First-principles data

compound; space group; system; observed; theory; remark; total magnetic moment per atom [μB/atom]
SbFeO3; R3c; -; -; revTPSS; -; 0.00
ordered MnSe0.5Te0.5; P2/m, #10; +3% uniaxial deformation along [001], cell otherwise fixed; -; GGA-PBE; -; 0.00
CoAgCu; Imm2, #44; external pressure of 3 GPa; -; GGA-PBEsol; -; 0.56
Rb2KMnF7; P4/mbm, #127; -; -; r²SCAN; -; 0.27
CuMnSb; I-4m2, #119; +2% uniaxial deformation along [110], cell otherwise fixed; -; GGA-PBE; -; 0.00
Ni2CuAg; F-43m, #216; constrained to the Ni2CuSn lattice; -; r²SCAN; -; 0.24
K2AgRuF6; Fm-3m, #225; -; -; SCAN; -; 0.10
full-Heusler Co2MnSi; -; -; saturation moment per atom = 1.268 μB (L2_1 full Heusler, 4 K, neutron diffraction); LDA; -; 1.25
hexagonal Gd2O3; P-3m1; +0.8% uniaxial strain along [0001]; -; r²SCAN; -; 2.80
RbCuFeF5; Imma, #74; -; -; PBE+U; -; 0.62
MnFe2Pd3; P2/m, #10; -; -; r²SCAN; -; 1.90
ordered Ba0.5Sr0.5RuO3; Imm2, #44; external pressure of 10 GPa; -; GGA-PBEsol; -; 0.31
Co6Pd; C2/m, #12; (100) biaxial strain, ε = -2%; -; WC; -; 1.46
MgCd2CoO4; P3m1, #156; -; -; LDA; not the ground state; 0.38
FeCo2CSn; P4/mmm; +3.38% shear strain between [001] and [110]; -; GGA-PBEsol; -; 0.44
Cr2HfZrN4; Cmmm; -4.5% biaxial strain in the (001) plane, other dimensions held; -; GGA-PBE; -; 0.66